First-principles data

crystal & space group & system & method & volume [Å³/atom] & measured \\
\hline
Cu2ZnSnS4 & I-4 & - & PET-OMat-S (machine-learned potential) & 20.3 & volume = 20.02 Å³/atom (293 K, diffraction) \\
Co3Ga2In2 & R-3m & (10-10) in-plane biaxial strain of -1.5% & DFT (PBEsol) & 14.4 & - \\